## Sm₂H₄Se (space group R3̄m)
HSE06+D3 results
remark: 4f levels left out
calculated direct band gap: 2.13 eV

## ScMnBi₂O₆ (space group P2₁/c)
HSE06 results
calculated direct band gap: 2.68 eV

## La2Zr2O7 (space group C2/m)
HSE06 results
calculated direct band gap: 5.74 eV

## HgCu₂SiTe₂S₂ (space group C2)
HSE06 results
calculated direct band gap: 1.08 eV
mass per unit volume: 5.94 g/cm^3
ΔE vs. competing phases: 74 meV per atom

## BiLa₃O₆ (space group P2₁/c)
HSE06 results
calculated direct band gap: 3.74 eV

## CaGd2O4 (space group Pnma)
HSE06 results
calculated direct band gap: 5.00 eV
calculated electronic band gap Eg with SOC included: 4.95 eV

## In₃SbSe₆ (space group C2/m)
r²SCAN+rVV10 results
calculated direct band gap: 1.08 eV

## Mg₂BaS₃ (space group C2/m)
HSE06 results
calculated direct band gap: 2.91 eV
calculated electronic band gap Eg with SOC included: 2.90 eV
mass per unit volume: 3.49 g/cm^3
ΔE vs. competing phases: 73 meV per atom

## RbZn4P3 (space group P4/mmm)
HSE06 results
calculated direct band gap: 0.95 eV
mass per unit volume: 4.32 g/cm^3
ΔE vs. competing phases: -19 meV per atom

## chalcopyrite ZnGeP2 (space group I-42d)
HSE06+D3 results
calculated direct band gap: 1.97 eV
calculated electronic band gap Eg with SOC included: 1.86 eV
mass per unit volume: 4.28 g/cm^3
ΔE vs. competing phases: -50 meV per atom
experiment: smallest direct gap 2.34 eV (chalcopyrite, 298 K, at Gamma), band gap 2.2 eV, density 4.17 g/cm³ (chalcopyrite)

## In₃AsTe₃ (space group Cm)
HSE06 results
calculated direct band gap: 0.38 eV
mass per unit volume: 5.55 g/cm^3
ΔE vs. competing phases: 13 meV per atom

## LuCsS₂ (space group P6₃/mmc)
HSE06 results
calculated direct band gap: 3.88 eV
calculated electronic band gap Eg with SOC included: 3.03 eV

## Sr3(SH)4S (space group P-3m1)
HSE06 results
calculated direct band gap: 4.54 eV
calculated electronic band gap Eg with SOC included: 4.09 eV

## ZnCu₂GeSe₂S₂ (space group C2)
HSE06 results
calculated direct band gap: 1.28 eV
mass per unit volume: 4.95 g/cm^3
ΔE vs. competing phases: 11 meV per atom
experiment: ZnCu2GeSe2S2 (alloy, I-4): band gap 1.69 eV (film, external quantum efficiency edge)

## samarium aluminate (SmAlO₃) (space group Pnma)
r2SCAN results
remark: 4f levels left out
calculated direct band gap: 5.19 eV

## HgAg₄Ge₂S₇ (space group Cc)
HSE06 results
calculated direct band gap: 1.65 eV
calculated electronic band gap Eg with SOC included: 1.63 eV
mass per unit volume: 5.15 g/cm^3
ΔE vs. competing phases: 2 meV per atom
experiment: density 5.321 g/cm³ (monoclinic, X-ray density)

## thortveitite-type scandium pyrogermanate
HSE06 results
calculated direct band gap: 6.36 eV

## Zn₂WO₇Se (space group P2₁)
HSE06 results
calculated direct band gap: 5.84 eV
mass per unit volume: 5.24 g/cm^3
ΔE vs. competing phases: 11 meV per atom

## Sr6Y2Al4O15 (space group C2)
r²SCANh results
calculated direct band gap: 5.74 eV
mass per unit volume: 4.53 g/cm^3
ΔE vs. competing phases: -12 meV per atom

## chromium(II) orthosilicate (Cr₂SiO₄) (space group Fddd)
HSE06 results
calculated direct band gap: 4.16 eV

## YBa₂F₇ (space group C2/c)
r²SCAN0 results
calculated direct band gap: 10.56 eV
mass per unit volume: 5.52 g/cm^3
ΔE vs. competing phases: 41 meV per atom

## Co₃Ca₄C₅ (space group P1̄)
HSE06 results
calculated direct band gap: 0.58 eV

## SnIn₅Sb₃Te (space group P1)
HSE06 results
calculated direct band gap: 0.30 eV

## chalcopyrite zinc tin arsenide
r²SCAN+rVV10 results
calculated direct band gap: 0.38 eV
calculated electronic band gap Eg with SOC included: 0.27 eV
experiment: band gap 0.59 eV (single crystal), band gap 0.7 eV